DFT results

We ran r2SCAN meta-GGA on tetragonal rutile SnO2 and found that its C66 is 204 GPa. In experiments on it, the C66 is 207.4 GPa (single crystal).
We ran r2SCAN meta-GGA on α-As2Te3 (C2/m, #12) and found that its C66 is 5.4 GPa.
When K (Im-3m) is calculated with r2SCAN meta-GGA, the C66 is 2.5 GPa.
We ran r2SCAN meta-GGA on IrAs3 (Im-3) and found that its C66 is 91.4 GPa.